CsNaMg2Sb2 [P-3m1, #164]
functional: r²SCAN
ρ_calc: 3.809 g/cc
average nearest-neighbor distance ⟨dNN⟩: 3.122 angstrom
lattice parameter along the a axis: 4.927 angstrom
c lattice constant: 9.288 angstrom
average nearest-neighbor distance at the 7-coordinate Mg site: 3.010 angstrom

SrLaAsS [R3m, #160]
functional: HSE
lattice parameter along the a axis: 4.346 angstrom
c lattice constant: 21.21 angstrom
ρ_calc: 4.790 g/cc
average nearest-neighbor distance ⟨dNN⟩: 3.034 angstrom

NaIrSSe [R3m, #160]
functional: r²SCAN
lattice parameter along the a axis: 3.725 angstrom
c lattice constant: 19.40 angstrom
ρ_calc: 6.970 g/cc
average nearest-neighbor distance ⟨dNN⟩: 2.552 angstrom

CoNi2Al [R-3m]
functional: PET-OMat-S (machine-learned potential)
lowest q = 0 optical phonon frequency ν_opt (minus sign if imaginary): 103.9 cm⁻¹

Nb2MoPt [P4/mmm]
functional: HSE
D(E) averaged from about 0.2 eV below to about 0.2 eV above EF: 0.744 states/eV per atom
mean Fermi speed: 4.631 10⁵ m/s

LaPtSbO6 [P312, #149], +0.8% (0001) biaxial strain
functional: r²SCAN
cell volume per atom: 14.0 Å³/atom

BeAg2GeTe4 [I-42m], on the lattice of BeAg2SnTe4
functional: PET-OMAD-S (machine-learned potential)
lowest q = 0 optical phonon frequency ν_opt (minus sign if imaginary): 47.44 cm⁻¹

Ti4CoPd [P4/mmm]
functional: OFR2
cell volume per atom: 14.8 Å³/atom

IrIn2 [C2/m, #12], +1.5% (001) biaxial strain
functional: HSE
calculated band gap: 0.00 eV

CrSiTe3 [R-3], +1.6% uniaxial strain along [1-100]
functional: r2SCAN+rVV10
max. atomic spin moment ms: 3.324 μB
experiment: unstrained CrSiTe3 (layered rhombohedral, R-3): ordered moment 2.86 μB (single crystal, for Cr, 2 K, dc magnetization)

B6P2AsSb3 [P3m1, #156]
functional: DFT-LDA
cell volume per atom: 14.6 Å³/atom

BaAg2Br8 [I422, #97]
functional: SevenNet-l3i5 (machine-learned potential)
ΔHf: -0.75 eV/atom

SnHg2ZnTe4 [R3m]
functional: GGA-PBEsol
ΔHf: -0.13 eV/atom

Ga2BP3 [Cmc21], +0.75% uniaxial strain along [010]
functional: LC-ωPBE
calculated min. direct gap: 6.777 eV

BeCd2S2Se [Imm2, #44]
functional: vdW-DF2
harmonic mean of the directional hole effective masses: 0.298 mₑ
GH: 21.21 GPa
Young's modulus (Voigt–Reuss–Hill average): 56.14 GPa
Poisson's ratio (Hill): 0.323
speed of sound (longitudinal, polycrystalline): 4.352 km s⁻¹

La2Co2PbSi [P4mm, #99], same cell size and shape as La2Co2GeSi
functional: r2SCAN+rVV10
magnetization M: 0.16 Bohr magnetons per atom

InGa2Al2As5 [Imm2, #44]
functional: MS-PBEl
cell volume per atom: 24.3 Å³/atom

CsKWO2F4 [Cm], +1.5% biaxial strain in the (001) plane
functional: GGA-PBEsol
cell volume per atom: 18.5 Å³/atom

Hf3S2Se3Te [P3m1, #156], -0.8% (0001) biaxial strain
functional: TASK
calculated band gap: 0.00 eV

NiPd4Al5 [P4/mmm, #123]
functional: GGA-PBEsol
remark: without LO-TO splitting
maximum zone-center phonon frequency (no LO-TO splitting): 365 cm⁻¹

Na3ScO3 [Pm-3m]
functional: r²SCAN
cell volume per atom: 12.7 Å³/atom

ZrTiC [C2/m, #12]
functional: r2SCAN+SOC
ΔHf: -0.75 eV/atom

TaMoRu4Rh2 [P4/mmm, #123]
functional: HSE12s
D(E) averaged from about 0.2 eV below to about 0.2 eV above EF: 0.662 states/eV per atom

CrMnAl [I4mm, #107]
functional: HISS
cell volume per atom: 11.5 Å³/atom